DFT results

## NbVRu [No. 8]
WC results
density of states within about 0.4 eV of the Fermi energy: 0.921 states/eV per atom

## chalcopyrite ZnSiN₂, (001) biaxial strain, ε_∥ = +1%, ε_⊥ = 0
DFT (r2SCAN) results
mean distance to the closest neighbouring atom: 1.831 Å
minimum first-shell coordination distance d_min of N: 1.755 Å
longest N–neighbour distance in the first coordination sphere: 1.755 Å

## Pb₃S₂BrCl [No. 8]
DFT-LDA results
reciprocal of the direction-averaged inverse hole effective mass: 0.449 m₀
highest Γ-point phonon frequency of the simulation cell: 243.3 cm⁻¹
energy of mixing ΔE_mix (reference states: Pb₃S₂Br₂ and Pb₃S₂Cl₂, both in space group C2/m): 0.948 meV/atom

## TaTiCN [No. 25]
DFT (PBEsol) results
Poisson's ratio (Hill): 0.290
polycrystalline P-wave velocity: 6.734 km/s
polycrystalline transverse sound velocity: 3.663 km/s
Debye characteristic temperature from elastic data: 554.7 K

## Mg₂LiCuV₂O₈ [No. 38]
DFT (r2SCAN) results
average electronic part of the relative permittivity: 4.428
n_avg (long-wavelength limit, mean over directions): 2.104

## MgS [No. 160], lattice fixed to that of MgSe
DFT (r2SCAN) results
remark: without LO-TO splitting
ω_max(Γ): 324 cm⁻¹
observed: unstrained MgS (Fm-3m): highest zone-centre phonon = 240 cm⁻¹ (infrared spectroscopy)

## NiO [Fm-3m]
DFT-LDA results
remark: not the ground state; doubtful
highest Γ-point phonon frequency of the simulation cell: 454.3 cm⁻¹

## ordered Mg₀.₅Cd₀.₅Sc [No. 225]
DFT (PBEsol) results
volume: 21.7 A^3/atom

## InSi₃C₃N [No. 6]
DFT (r2SCAN) results
density ρ: 4.551 g/cm3
mean distance to the closest neighbouring atom: 1.879 Å
a-axis length: 5.211 Å
b-axis length: 3.148 Å
unit-cell edge length c: 5.541 Å
lattice parameter β (conventional cell): 90.33 deg

## V₃Mo [No. 71]
DFT (PBEsol) results
Poisson's ratio (Hill): 0.407
polycrystalline P-wave velocity: 5.978 km/s
polycrystalline transverse sound velocity: 2.372 km/s
Debye characteristic temperature from elastic data: 335.9 K

## AuAg [No. 166]
r2SCAN+D3(BJ)-ATM+SOC results
theoretical energy gap: 0.00 eV

## TiAl₂ [No. 10]
MS2 results
density of states within about 0.2 eV of the Fermi energy: 0.506 states/eV per atom

## LaNiC₂ [No. 38]
SG4 results
volume: 13.4 A^3/atom

## PdPtSn₂S₈ [No. 2], (100) in-plane biaxial strain of +2.4%
PET-MAD-S 1.6+D3(BJ) (machine-learned potential) results
total energy per atom referenced to zero strain: 13.33 meV/atom
⟨σ_∥⟩ (tension positive): 4.179 GPa

## MoSi₅C₆ [No. 156]
DFT (r2SCAN) results
a-axis length: 3.090 Å
unit-cell edge length c: 15.62 Å
density ρ: 3.968 g/cm3
mean distance to the closest neighbouring atom: 1.897 Å

## Bi4As2SeS3 [Cm]
PBEsol0 results
energy of mixing ΔE_mix (reference states: Bi₂AsS₂ and Bi₂AsSe₂, both in space group C2/m): 4.149 meV/atom

## Ba₂AuBi [No. 225]
M06-HF results
theoretical lowest direct bandgap: 5.388 eV

## MoRu₂Ni [No. 123]
MACE-MPA-0 (machine-learned potential) results
volume: 13.5 A^3/atom

## ordered Li₀.₂₅Na₀.₇₅I [No. 121]
DFT (r2SCAN) results
ε(0): 4.2

## PtNiSi₄ [No. 166]
hybrid DFT (HSE06) results
density of states within about 0.2 eV of the Fermi energy: 0.223 states/eV per atom

## Pb4SnTe5 [Immm]
DFT (r2SCAN) results
lowest Γ-point phonon frequency excluding acoustic modes (imaginary reported as negative): -42.10 cm⁻¹

## ordered Sn₀.₄Si₀.₁Ge₀.₅ [No. 44], (010) biaxial strain, ε_∥ = -3%, ε_⊥ = 0
GFN1-xTB (tight binding) results
total energy per atom referenced to zero strain: 22.91 meV/atom
⟨σ_∥⟩ (tension positive): -4.815 GPa

## TaP [I41md], +1.6% biaxial strain in the (001) plane
MACE-MPA-0 (machine-learned potential) results
total energy per atom referenced to zero strain: 9.588 meV/atom
⟨σ_∥⟩ (tension positive): 6.097 GPa

## beta-BaZrF₆, (001) in-plane biaxial strain of +3%
mBEEF results
theoretical lowest direct bandgap: 7.007 eV

## CdAlF₆ [No. 166], lattice fixed to that of CdTlF₆
DFT (r2SCAN) results
remark: doubtful
mean distance to the closest neighbouring atom: 1.865 Å

## CuAu-ordered CuInS2 [P-4m2], +1% biaxial strain in the (001) plane, other dimensions held
hybrid DFT (HSE06) results
mean distance to the closest neighbouring atom: 2.395 Å
minimum first-shell coordination distance d_min of Cu: 2.363 Å
longest Cu–neighbour distance in the first coordination sphere: 2.363 Å

## ordered MgS₀.₅Te₀.₅ [No. 156], (0001) in-plane biaxial strain of +0.75%
DFT (PBEsol) results
theoretical energy gap: 1.49 eV

## In₃AlSb₂As₂ [No. 160]
MACE-MPA-0 (machine-learned potential) results
remark: without LO-TO splitting
ω_max(Γ): 307 cm⁻¹

## cubic CsK₂Sb, (001) in-plane biaxial strain of -3%
AM05 results
volume: 39.3 A^3/atom

## Ti₂GaGe₃ [No. 38]
DFT (PBEsol) results
bulk elastic modulus: 122 GPa

## Ga3Al3P2Sb4 [P3m1], +1.5% uniaxial strain along [11-20], other dimensions held
DFT (r2SCAN) results
lowest Γ-point phonon frequency excluding acoustic modes (imaginary reported as negative): 33.13 cm⁻¹

## LaSi2NbO8 [I-4m2]
DFT (r2SCAN) results
remark: doubtful: two programs disagree under PBEsol
m_e*: 6.19 m₀